Computed values

r2SCAN meta-GGA gives ordered Sn$_{0.5}$Ge$_{0.5}$ (Imm2, no. 44) (under biaxial strain of -1% in the (010) plane) a lattice parameter a of 4.278 Å, a cell parameter along the b axis of 4.368 Å, a length of lattice vector c of 30.47 Å, a density of 5.580 g/cm3, a ⟨d$_{NN}$⟩ of 2.608 Å and a minimum first-shell distance around Ge of 2.524 Å. GGA-PBEsol gives ordered Hf$_{0.75}$Zr$_{0.25}$C (Cmmm, no. 65) (+3% axial strain in the [100] direction) a lattice parameter a of 6.733 Å, a cell parameter along the b axis of 9.200 Å, a length of lattice vector c of 3.244 Å, a density of 11.15 g/cm3, a ⟨d$_{NN}$⟩ of 2.297 Å and a minimum first-shell distance around Hf of 2.289 Å. GGA-PBEsol gives HfTa4C5 (R-3m) a lattice parameter a of 3.162 Å, a length of lattice vector c of 38.69 Å, a density of 14.31 g/cm3 and a ⟨d$_{NN}$⟩ of 2.227 Å. r2SCAN meta-GGA gives a sheet of SnPt2S2Te3Se (+2.4% uniaxial strain along a shortest lattice vector) a lattice parameter a of 6.755 Å, a cell parameter along the b axis of 6.618 Å, a ⟨d$_{NN}$⟩ of 2.536 Å, a z$_{max}$ − z$_{min}$ of the atomic positions of 3.184 Å, a minimum first-shell distance around S of 2.411 Å and a longest S–neighbour distance in the first coordination sphere of 2.593 Å. GGA-PBEsol predicts that IrO$_{2}$ (P4$_{2}$/mnm, no. 136) (under biaxial strain of -0.75% in the (001) plane) has a lattice parameter a of 4.451 Å, a length of lattice vector c of 3.180 Å, a density of 11.82 g/cm3, a ⟨d$_{NN}$⟩ of 1.950 Å, a minimum first-shell distance around Ir of 1.950 Å and a longest Ir–neighbour distance in the first coordination sphere of 1.991 Å. In experiments on unstrained IrO2 (rutile, P42/mnm), a = 4.499, c = 3.155 Å. In experiments on unstrained IrO2 (tetragonal, P42/mnm), the density is 11.66 g/cm³. DFT-LDA gives Nb$_{2}$O$_{5}$ (I4/mmm, no. 139) a lattice parameter a of 5.197 Å, a length of lattice vector c of 9.576 Å, a density of 3.414 g/cm3 and a ⟨d$_{NN}$⟩ of 1.895 Å. Experimentally, Nb2O5 (phase not stated) has a density of 4.548 g/cm³ (293 K). PBE+U gives Li8CrO6 (P63cm) a lattice parameter a of 5.550 Å and a length of lattice vector c of 10.81 Å. GGA-PBEsol predicts that an atomically thin sheet of SnHfS$_{2}$Se$_{2}$ has a lattice parameter a of 3.651 Å, a cell parameter along the b axis of 6.456 Å, a ⟨d$_{NN}$⟩ of 2.589 Å and a z$_{max}$ − z$_{min}$ of the atomic positions of 3.264 Å. GGA-PBEsol predicts that In2TeS (R-3m) has a lattice parameter a of 4.162 Å, a length of lattice vector c of 20.12 Å, a density of 6.424 g/cm3 and a ⟨d$_{NN}$⟩ of 2.883 Å. GGA-PBEsol gives SrRuO3 (Pnma) a lattice parameter a of 5.499 Å, a cell parameter along the b axis of 7.797 Å, a length of lattice vector c of 5.533 Å, a density of 6.626 g/cm3, a ⟨d$_{NN}$⟩ of 2.074 Å and a minimum first-shell distance around O of 1.980 Å. When SrRuO3 (Pnma) is measured, a = 5.567, b = 5.53, c = 7.845 Å (orthorhombic perovskite (GdFeO3 type), 300 K, Pbnm setting, x-ray and neutron diffraction, on the paper's own axes) and the density is 6518 kg/m³ (orthorhombic perovskite). GGA-PBEsol gives MnHg2Ga2 (Fmmm) (-1.2% biaxial strain in the (001) plane) (remark: not the ground state) a lattice parameter a of 5.831 Å, a cell parameter along the b axis of 7.461 Å, a length of lattice vector c of 8.936 Å, a density of 10.18 g/cm3, a ⟨d$_{NN}$⟩ of 2.487 Å and a minimum first-shell distance around Hg of 2.668 Å. r2SCAN meta-GGA predicts that Ir2PtNiSi4 (Pm) (-3% biaxial strain in the (100) plane) has a lattice parameter a of 5.514 Å, a cell parameter along the b axis of 3.371 Å, a length of lattice vector c of 5.801 Å, a density of 11.56 g/cm3, a ⟨d$_{NN}$⟩ of 2.348 Å and a minimum first-shell distance around Ir of 2.336 Å. GGA-PBEsol predicts that ZrSnS4 (Pc) has a lattice parameter a of 6.043 Å, a cell parameter along the b axis of 6.475 Å, a length of lattice vector c of 6.326 Å, a density of 4.580 g/cm3, a ⟨d$_{NN}$⟩ of 2.545 Å and a lattice angle β of the conventional cell of 97.81 deg. DFT-LDA predicts that ordered Si$_{0.5}$Ge$_{0.5}$ (Cm, no. 8) (+1.5% axial strain in the [100] direction) has a lattice parameter a of 14.69 Å, a cell parameter along the b axis of 3.879 Å, a length of lattice vector c of 9.241 Å, a density of 3.966 g/cm3, a ⟨d$_{NN}$⟩ of 2.370 Å and a minimum first-shell distance around Si of 2.331 Å. GGA-PBE gives MnSmB$_{3}$Si (Pbam, no. 55) a lattice parameter a of 6.320 Å, a cell parameter along the b axis of 12.26 Å and a length of lattice vector c of 3.613 Å. GGA-PBEsol predicts that Cr2ZrTiN4 (Pmm2) has a lattice parameter a of 3.049 Å, a cell parameter along the b axis of 4.272 Å, a length of lattice vector c of 5.870 Å, a density of 6.495 g/cm3, a ⟨d$_{NN}$⟩ of 2.067 Å and a minimum first-shell distance around N of 2.027 Å. GGA-PBE gives ordered Hf$_{0.5}$Ti$_{0.5}$O$_{2}$ (Pmn2$_{1}$, no. 31) (pressurized to 6 GPa) a lattice parameter a of 3.099 Å, a cell parameter along the b axis of 9.389 Å, a length of lattice vector c of 4.686 Å, a density of 7.072 g/cm3, a ⟨d$_{NN}$⟩ of 1.987 Å and a minimum first-shell distance around Ti of 1.933 Å. As measured, Hf0.5Ti0.5O2 (Pbcn) at ambient pressure has a density of 7.21 g/cm³. GGA-PBEsol predicts that NdSb (I4/mmm, no. 139) has a lattice parameter a of 4.466 Å, a length of lattice vector c of 6.304 Å, a density of 7.025 g/cm3, a ⟨d$_{NN}$⟩ of 3.152 Å, a minimum first-shell distance around Sb of 3.152 Å and a longest Sb–neighbour distance in the first coordination sphere of 3.158 Å. GGA-PBE gives ordered Si$_{2.5}$Ge$_{1.5}$C (I$\bar{4}$m2, no. 119) (under biaxial strain of +1% in the (001) plane) a lattice parameter a of 3.606 Å, a length of lattice vector c of 25.79 Å, a density of 3.785 g/cm3, a ⟨d$_{NN}$⟩ of 2.167 Å, a minimum first-shell distance around Si of 2.054 Å and a longest Si–neighbour distance in the first coordination sphere of 2.333 Å. PBE+D3(BJ) gives Mo2Se3Te (Imm2) (+0.75% biaxial strain in the (010) plane) a lattice parameter a of 3.358 Å, a cell parameter along the b axis of 26.00 Å, a length of lattice vector c of 5.805 Å, a density of 7.293 g/cm3, a ⟨d$_{NN}$⟩ of 2.564 Å and a minimum first-shell distance around Se of 2.525 Å. GGA-PBEsol predicts that Al3GaN4 (Pm-3m) (at 9 GPa) has a lattice parameter a of 4.050 Å, a density of 5.165 g/cm3, a ⟨d$_{NN}$⟩ of 2.025 Å, a minimum first-shell distance around N of 2.025 Å, a longest N–neighbour distance in the first coordination sphere of 2.025 Å and a (V − V$_{0}$)/V$_{0}$ of -3.221 %. GGA-PBE predicts that Fe$_{2}$ScLiO$_{4}$ (P4/mmm, no. 123) (pressurized to 4 GPa) has a lattice parameter a of 3.729 Å, a length of lattice vector c of 5.675 Å, a density of 4.789 g/cm3, a ⟨d$_{NN}$⟩ of 1.985 Å, a minimum first-shell distance around Fe of 1.866 Å and a longest Fe–neighbour distance in the first coordination sphere of 1.866 Å. GGA-PBE gives HfSi3O8 (P2) a lattice parameter a of 4.401 Å, a cell parameter along the b axis of 5.147 Å, a length of lattice vector c of 4.742 Å, a density of 6.056 g/cm3, a ⟨d$_{NN}$⟩ of 1.793 Å and a lattice angle β of the conventional cell of 94.20 deg. GGA-PBEsol gives hcp Ru a lattice parameter a of 2.690 Å, a length of lattice vector c of 4.251 Å, a density of 12.60 g/cm3, a ⟨d$_{NN}$⟩ of 2.632 Å, a minimum first-shell distance around Ru of 2.632 Å and a longest Ru–neighbour distance in the first coordination sphere of 2.690 Å. In the lab, it shows a = 2.7, c = 4.27 Å (hcp, 298 K) and a density of 12.4 g/cm³ (hexagonal). GGA-PBE gives Ge2SSe (R-3m) (at 4 GPa) a lattice parameter a of 3.843 Å, a length of lattice vector c of 18.80 Å, a density of 5.308 g/cm3, a ⟨d$_{NN}$⟩ of 2.697 Å, a minimum first-shell distance around Se of 2.757 Å and a longest Se–neighbour distance in the first coordination sphere of 2.757 Å. r2SCAN meta-GGA predicts that MgCd4Zn3O8 (Pm) (+2.4% uniaxial strain along [001]) has a lattice parameter a of 8.044 Å, a cell parameter along the b axis of 3.367 Å, a length of lattice vector c of 8.337 Å, a density of 5.895 g/cm3, a ⟨d$_{NN}$⟩ of 2.031 Å and a minimum first-shell distance around Zn of 1.963 Å. GGA-PBE gives TiHfSi$_{8}$C$_{10}$ (Cm, no. 8) a lattice parameter a of 5.458 Å, a cell parameter along the b axis of 16.05 Å, a length of lattice vector c of 5.457 Å, a density of 4.210 g/cm3, a ⟨d$_{NN}$⟩ of 1.910 Å and a lattice angle β of the conventional cell of 109.5 deg. GGA-PBE predicts that VNb$_{3}$C$_{2}$ (P3m1, no. 156) has a lattice parameter a of 3.092 Å, a length of lattice vector c of 9.717 Å, a density of 7.301 g/cm3, a ⟨d$_{NN}$⟩ of 2.149 Å, a minimum first-shell distance around V of 2.074 Å and a longest V–neighbour distance in the first coordination sphere of 2.074 Å. GGA-PBEsol gives Pb3HfTi2O9 (Cmmm) a lattice parameter a of 5.631 Å, a cell parameter along the b axis of 16.89 Å, a length of lattice vector c of 4.006 Å, a density of 9.064 g/cm3 and a ⟨d$_{NN}$⟩ of 2.091 Å. r2SCAN meta-GGA gives ordered Ba$_{0.5}$Sr$_{0.5}$Pb$_{3}$ (Fm$\bar{3}$m, no. 225) a lattice parameter a of 10.11 Å, a density of 9.426 g/cm3 and a ⟨d$_{NN}$⟩ of 3.576 Å. GGA-PBEsol predicts that Ni$_{6}$FeMn (Cmmm, no. 65) has a lattice parameter a of 6.999 Å, a cell parameter along the b axis of 14.00 Å, a length of lattice vector c of 3.502 Å, a density of 8.961 g/cm3, a ⟨d$_{NN}$⟩ of 2.458 Å and a minimum first-shell distance around Mn of 2.469 Å. GGA-PBEsol gives gamma-CuBr (F-43m) (+2% uniaxial strain along [111]) a lattice parameter a of 5.598 Å, a density of 5.432 g/cm3, a ⟨d$_{NN}$⟩ of 2.421 Å, a minimum first-shell distance around Br of 2.421 Å and a longest Br–neighbour distance in the first coordination sphere of 2.426 Å. As measured, unstrained CuBr (F-43m) has a density of 5.05 g/cm³. As measured, unstrained CuBr (γ, cubic, F-43m) has a = 5.69 Å.